Computed values

Formula, Space group, System, Functional, Remark, Result, lab value
Rb₄PtPd, R3̄m, -, PBEsol, doubtful, effective mass of electrons 0.55 m₀, -
In₆AlAs₄Sb₃, R3m, "(0001) biaxial strain, ε = +2%", PBE, -, (0001) out-of-plane strain -1.111 %, -
Ni7Zn6Ge2, Fd-3m, -, PBE, -, maximum local spin moment 0.000 μB, -
BaI₂, Pnma, -, HSE06@PBE, -, "calculated direct gap Eg,dir 4.112 eV", -
InGa₃N₃Sb, P3m1, "(0001) biaxial strain, ε = +2%", vdW-DF-cx, -, N(E) within ~0.2 eV of EF 0.162 states/eV per atom, -
In₃Al₄P₃As₄, R3m, "(0001) biaxial strain, ε = +1.6%", PBE, -, effective mass of electrons 0.08 m₀, -
L21 Ni₂MgSn, -, -, PBE, -, cell volume per atom 14.8 Å3/atom, volume = 14.17 Å³/atom (diffraction)
Cu₂InAl₃, Fmm2, -, AM05, -, cell volume per atom 15.7 Å3/atom, -
SnSi₇C₈, P3m1, -, MACE-MPA-0+D3(BJ) (machine-learned potential), -, formation energy per atom -0.13 eV atom⁻¹, -
B₈N₇P, Pm, "ε_[010] = +1.6%, uniaxial", PET-MAD-S 1.6 (machine-learned potential), -, energy relative to the unstrained structure 3.510 meV atom⁻¹; uniaxial stress (tension positive) 10.40 GPa, -
Al3Ga3WO12, R3, -, revTPSS, doubtful, effective mass of electrons 5.13 m₀, -
MnNbAs₂, P3̄m1, "(0001) biaxial strain, ε = +2%", PBEsol, -, unit-cell parameter a 3.481 Å; length of lattice vector c 6.127 Å; theoretical density 7.688 g/cm^3; average distance from each atom to its closest neighbor 2.484 Å; minimum first-shell coordination distance d_min of Mn 2.437 Å; largest Mn–ligand distance in the first coordination shell 2.437 Å, -
Cu₂GaAlO₄, P3̄m1, -, PBEsol, -, single-crystal elastic constant C33 538.8 GPa; single-crystal elastic constant C44 33.49 GPa, -
BaAl₂SnO₆, P4/mmm, -, PBEsol, doubtful: it includes the strain energy of another functional's geometry, formation energy per atom -2.28 eV atom⁻¹, -
NaMn₂InS₄, I4̄2m, -, HSE06, -, calculated VBM–CBM gap 3.19 eV, -
Ba4SrZr5O15, Cmmm, +0.75% biaxial strain in the (001) plane, rigid-ion Morse (force field), -, energy relative to the unstrained structure 2.148 meV atom⁻¹; average in-plane stress (tensile positive) 3.050 GPa, -
MoSnS₃Se, P3m1, -, LDA, doubtful, N(E) within ~0.2 eV of EF 0.186 states/eV per atom, -
InGaSe₂Te, R3m, -, r²SCAN+D3(BJ), -, DOS at EF 0.262 states/eV per atom, -
ScLiSn, F4̄3m, -, PBE, -, N(E) within ~0.2 eV of EF 0.199 states/eV per atom; ⟨vF⟩ 3.759 10⁵ m/s; shear modulus (VRH average) 32.23 GPa; E_VRH 80.27 GPa; single-crystal elastic constant C11 85.12 GPa; single-crystal elastic constant C12 36.29 GPa, -
ZrBeSi, P6₃/mmc, "(101̄0) biaxial strain, ε = -0.75%", revTPSS, -, energy relative to the unstrained structure 1.389 meV atom⁻¹; average in-plane stress (tensile positive) -2.284 GPa, -
ScGaAl2N4, Cm, at 10 GPa, PBEsol, -, directionally averaged hole effective mass (harmonic mean) 1.985 m₀, -
Ba2HfPbO6, P4/mmm, +2.4% uniaxial strain along [001], HSE06, -, "calculated direct gap Eg,dir 1.697 eV", -
Mg₂SnBr₆, -, "2D slab, in-plane strain: +1.5%, biaxial", PBE, -, E_vac − E_VBM 6.52 eV, -
FeCo₂Pd, P6̄m2, -, PBEsol, -, theoretical density 9.835 g/cm^3; average distance from each atom to its closest neighbor 2.487 Å; unit-cell parameter a 2.578 Å; length of lattice vector c 8.220 Å; average Pd-site bond length (12 nearest neighbors) 2.599 Å, -